Benchmark for C4H6HgN8S2 (P21/c)

Volume
- calculated, r2SCAN+rVV10: 11.53 Å³/atom
- lab: 12.20 Å³/atom (293 K, diffraction)